Calculated properties

SrCaIn4O8 [F-43m] by DFT-PBEsol => E_form -2.02 eV/atom
triclinic Zn3V2O8 (zinc orthovanadate) [P-1] by HISS => computed Eg (direct) 5.226 eV, harmonic average of the effective mass of holes over crystal directions 1.991 m_e, VRH shear modulus G 33.93 GPa, E_Hill 88.75 GPa, VRH Poisson's ratio 0.308, polycrystalline longitudinal sound velocity 5.268 km s⁻¹ [observed: Zn3V2O8 (Cmce): band gap 2.96 eV (powder, UV-vis absorption edge with integrating sphere)]
Cs2BaMg2S4 [C2/m] by DFT-PBEsol => electron effective mass 0.31 m_e
ScGa2AlO6 [C2/m] by DFT-r2SCAN => electron effective mass 0.37 m_e
monoclinic InScGaY2N5 [Cm] by DFT-PBEsol => K0 132 GPa
orthorhombic TiTaRe2 [Pmmm] by DFT-r2SCAN => computed energy gap 0.00 eV
tetragonal Zr2CuAs4 [P-4m2], (001) plane strained biaxially by +1.5%, remaining dimensions unchanged by DFT-HSE06 => computed energy gap 0.00 eV
orthorhombic BaMg2S3 [Immm] by DFT-PBEsol => static dielectric constant ε0 15.1
cubic LiAg3O2 [Pn-3m] by MACE-MPA-0 (machine-learned potential) => E_form -0.34 eV/atom
orthorhombic V2NbSb [Ama2] by DFT-r2SCAN => volume 16.1 Å3/atom
triclinic AsSe4SF [P1] by rVV10 => E_form -0.36 eV/atom
monoclinic In2Al2SSe3 [Cm] by HSE06+D3 => volume 26.7 Å3/atom